Simulation summary

With DFT (r2SCAN), we obtain for ScIr2Al (Fm-3m) a bulk modulus of 213 GPa.
Calculations on ordered GeTe0.75Se0.25 (#166) with r²SCAN+rVV10 yield a formation energy of -0.10 eV per atom.
Calculations on CuSi2P3 (Cc) with hybrid DFT (HSE06) yield a calculated least direct gap of 0.98 eV, a density of 3.28 g/cm³ and an energy above competing phases of -81 meV/atom.
With r²SCAN+rVV10, for the best-conducting or the mean polarisation, we obtain for TaAs4 (#15) (remark: above a zero of ε1 at 1.01 eV that is too damped to count) an energy of the lowest plasmon for the best-conducting or the mean polarisation of 19.67 eV.
With DFT (r2SCAN), we obtain for LiHf3N4 (#217) a density of 10.94 g/cm³, an energy above competing phases of 32 meV/atom, a cohesive energy of 6.77 eV/atom and a states at Fermi level of 0.21 per eV per atom.
In experiments on CuCrO2 (R-3m), the highest zone-centre phonon is 702.7 cm⁻¹ (3-layer polytype, powder, Raman). With hybrid DFT (HSE06), we obtain for delafossite copper(I) chromite a strongest Raman line above 50 cm⁻¹ in HSE06 of 459 cm⁻¹, a scattering efficiency of the strongest Raman line above 50 cm⁻¹ in HSE06 of 39.8 10⁻⁹ per cm and steradian, a scattering efficiency of all the Raman lines above 50 cm⁻¹, longitudinal ones aside, in HSE06 of 64.2 10⁻⁹ per cm and steradian, a share of the strongest Raman line in the spectrum's area, in HSE06 of 62 % and a highest vibration at Γ, without the longitudinal shift, in HSE06 of 714 cm⁻¹.
Calculations on ScSbSe3 (P63/m) (carriers: electrons) with HSE06 with spin-orbit coupling where it matters, over all directions yield a mean electron effective mass of 0.87 electron masses.
With Boltzmann equation in PET-MAD, on a structure that the potential relaxed and DFT didn't, we obtain for La2CO5 (#63) (temperature: 300) a share of the lattice thermal conductivity that is tunnelling between modes at 300 K by the Boltzmann equation in a learned potential of 8.96 %, a share of the heat-carrying phonons' scattering that is by four-phonon collisions at 300 K by the Boltzmann equation in a learned potential of 16.4 %, a free path beyond which half of the heat is carried at 300 K by the Boltzmann equation in a learned potential of 18.5 nm, a lattice thermal conductivity along a at 300 K by the Boltzmann equation in a learned potential of 3.11 W/(m K), a lattice thermal conductivity along b at 300 K by the Boltzmann equation in a learned potential of 3.22 W/(m K) and a lattice thermal conductivity along c at 300 K by the Boltzmann equation in a learned potential of 3.74 W/(m K).
With r²SCAN0, we obtain for Cs3ReO5 (#19) a formation energy of -1.86 eV per atom.
Calculations on V2SiO5 (#70) with r²SCAN+U yield a net magnetic moment of 0.00 μB per atom.
Calculations on NaAl3 (#166) with DFT (r2SCAN) yield a volume of 20.2 Å³ per atom.
Calculations on AlHSe (#131) with DFT (r2SCAN) yield a volume of 15.2 Å³ per atom.